DFT results

At the rigid-ion Morse (force field) level, Mg3Zn2O5 (space group R-3m) (remark: without LO-TO splitting) shows a highest zone-center phonon frequency of 722 cm-1.

At the PBEsol level, Li2Be2AsSb (space group P-6m2) shows a volume of 17.0 Å³/atom.

According to PET-OMAD-S (machine-learned potential), ordered TiGa0.5Al0.5 (space group Pmmm) (+2% biaxial strain in the (001) plane, other dimensions held) has an energy relative to the unstrained cell of 9.783 meV/atom and a mean in-plane stress, positive in tension of 4.861 GPa.

At the MACE-MPA-0 (machine-learned potential) level, CuIn (space group P3m1) shows a volume of 19.1 Å³/atom.

At the MACE-MPA-0 (machine-learned potential) level, BiTiO3 (space group R3m) shows an elastic constant C44 of 45.34 GPa, a Poisson's ratio (Hill average) of 0.308, a longitudinal speed of sound in a polycrystal of 4.700 km/s, a transverse speed of sound in a polycrystal of 2.474 km/s and an elastic Debye temperature of 349.2 K.

At the PBEsol level, LuSi2NbO8 (space group I-4m2) (-1.5% biaxial strain in the (001) plane) shows a strain normal to the (001) plane of 0.936 %.

According to r²SCAN, Ru3RhCo2Al6 (space group Cmmm) (-0.8% biaxial strain in the (001) plane) has a density of states within about 0.4 eV of the Fermi level of 0.497 states/eV per atom, an energy relative to the unstrained cell of 2.293 meV/atom and a mean in-plane stress, positive in tension of -3.520 GPa.

According to PBE, TaV2CN2 (space group P3m1) has a density of states within about 0.2 eV of the Fermi level of 0.534 states/eV per atom.

At the vdW-DF-cx level, 2H-Si0.5Ge0.5 (+1.2% biaxial strain in the (0001) plane) (remark: without LO-TO splitting) shows a highest zone-center phonon frequency of 398 cm-1. When Si0.5Ge0.5 (diamond-type random alloy, Fd-3m) is measured, the highest zone-centre phonon is 490 cm⁻¹ (film, 300 K, Raman scattering).

At the PET-OMat-S (machine-learned potential) level, TaNbMoC3 (space group Imm2) shows a formation energy of -0.35 eV/atom.

At the PBEsol level, CsGeI3 (space group R3m) shows a density of 4.868 g/cm³, a mean distance to the nearest neighbour of 3.082 Å, a lattice constant a of 8.248 Å, a lattice constant c of 10.18 Å and a mean distance from the I site to its first shell of neighbours of 2.821 Å. Measurements on CsGeI3 (R3m) find a = 8.358, c = 10.61 Å (293 K, diffraction).

At the vdW-DF-cx level, ScGe2SbTe5 (space group P3m1) (+3% biaxial strain in the (0001) plane) shows a calculated smallest direct gap of 0.320 eV.